First-principles data

Sc₂Cd in Cmcm, keeping the Sc₂Zn lattice by DFT-PBEsol (remark: without LO-TO splitting) -> highest zone-center phonon 273 cm-1
wurtzite MgTe in P63mc by LMBJ -> theoretical band gap 3.49 eV [experiment: band gap = 3.49 eV (β, wurtzite, direct)]
kesterite CZGeSe, keeping the Cu₂ZnSnSe₄ lattice by DFT-HSE06 -> theoretical band gap 0.86 eV [experiment: unstrained Cu2ZnGeSe4 (I-4): band gap = 1.38 eV (powder, diffuse reflectance)]
HfNb₅Au₂ in P4̄m2 by PET-OMAD-S (machine-learned potential) -> volume 17.7 Å³/atom
TiRhCo₂ in I4/mmm, pressure: 4.5 GPa by DFT-PBEsol -> lowest optical phonon at the zone centre (negative if imaginary) 161.6 cm⁻¹
Mn₂RhB₂ in Cmmm by vdW-DF-cx -> density of states within about 0.2 eV of the Fermi level 0.682 states/eV per atom, spin polarisation near the Fermi level -11.90 %, largest spin moment on one atom 2.553 μB
IrAs2 in P21/c, on the lattice of CoAs2 by HSEsol -> theoretical smallest direct gap 1.767 eV
chalcopyrite CuAlS2 in I-42d by HISS -> theoretical band gap 3.70 eV [experiment: band gap = 3.5 eV (chalcopyrite, direct)]
ordered CdSe₀.₇₅Te₀.₂₅ in Cm by DFT-r2SCAN -> theoretical band gap 0.85 eV
TiPtAl₂ in P4/mmm, keeping the TiNiAl₂ lattice by HSEsol -> theoretical band gap 0.00 eV
V2WMo2 in R-3m by DFT-PBEsol (remark: without LO-TO splitting) -> highest zone-center phonon 281 cm-1
TiWRhAl₃ in Amm2 by DFT-PBEsol -> formation energy -0.43 eV/atom
Ti3Al5 in Pmm2, on the lattice of Cu3Al5 by DFT-HSE06 -> theoretical band gap 0.00 eV
SrHfP₂O₈ in P3̄m1 by DFT-PBEsol (remark: without LO-TO splitting) -> highest zone-center phonon 1192 cm-1
Sn2PbSi in P3m1, on the lattice of Sn2GeSi by DFT-HSE06 (remark: without LO-TO splitting) -> highest zone-center phonon 485 cm-1
Sc3NiAu2 in P4/mmm by PBEsol+DMFT -> largest lasting moment of a d shell in the paramagnet 0.084 μB, largest instantaneous moment of a d shell 1.014 μB, mass enhancement of the quasiparticles 1.073
Ca₂CuInS₄ in I4̄2m by DFT-PBEsol (remark: doubtful) -> mean electronic relative permittivity 6.303, mean lattice thermal conductivity at 300 K 1.974 W/(m K), lattice thermal conductivity across the c axis at 300 K 2.546 W/(m K), lattice thermal conductivity along the c axis at 300 K 0.829 W/(m K), mean lattice thermal conductivity at 300 K with a single isotope of each element 1.977 W/(m K), long-wavelength refractive index (mean over directions) 2.510
MgGeAs₂O₈ in C2/m by DFT-r2SCAN -> volume 11.3 Å³/atom
NbVCu₂Ge₄ in P4mm by DFT-r2SCAN -> formation energy -0.19 eV/atom
La2RhCuC in P4/mmm by DFT-r2SCAN -> density of states within about 0.2 eV of the Fermi level 0.406 states/eV per atom, Drude plasma energy (mean over directions) 3.890 eV, Drude plasma energy (in the basal plane) 3.691 eV, Drude plasma energy (along c) 4.260 eV, resistivity times mean free path, ρλ (mean over directions) 19.35 10⁻¹⁶ Ω m², resistivity times mean free path, ρλ (in the basal plane) 20.84 10⁻¹⁶ Ω m²
TiTa3Si2 in Fmm2, +0.5% biaxial strain in the (001) plane by HSEsol -> theoretical band gap 0.00 eV
TiPdGe in P6̄2m by DFT-HSE06 -> density of states within about 0.4 eV of the Fermi level 0.346 states/eV per atom
HfAlC2 in P4/mmm, +2.4% uniaxial strain along [001] by WC (remark: without LO-TO splitting) -> highest zone-center phonon 601 cm-1
MgO (magnesium monoxide) in R3m by DFT-r2SCAN -> theoretical smallest direct gap 4.289 eV [experiment: MgO (Fm-3m): band gap = 7.8 eV (direct)]
WTiC in P3̄m1 by PET-MAD-S 1.6 (machine-learned potential) -> formation energy -0.52 eV/atom
HfCuGa₂ in P4/mmm by DFT-HSE06 (remark: without LO-TO splitting) -> highest zone-center phonon 216 cm-1
HfZr₂N₂ in Immm by r2SCAN+rVV10 -> density of states within about 0.2 eV of the Fermi level 0.466 states/eV per atom
SrMgGa₂ in Fm3̄m by DFT-PBEsol -> lowest optical phonon at the zone centre (negative if imaginary) 87.76 cm⁻¹
V3Ru2Ir in C2/m by PET-OMat-S (machine-learned potential) -> bulk modulus 239 GPa
CdZn4Se4Te in R3m, +1.6% biaxial strain in the (11-20) plane by M08-HX -> theoretical smallest direct gap 2.986 eV
PdTe₂ (palladium ditelluride) in P3̄m1 by DFT (LDA) -> volume 23.2 Å³/atom [experiment: volume = 23.90 Å³/atom (113 K, diffraction)]
Ti₅NbC₃ in P31m by DFT-PBEsol -> volume 13.0 Å³/atom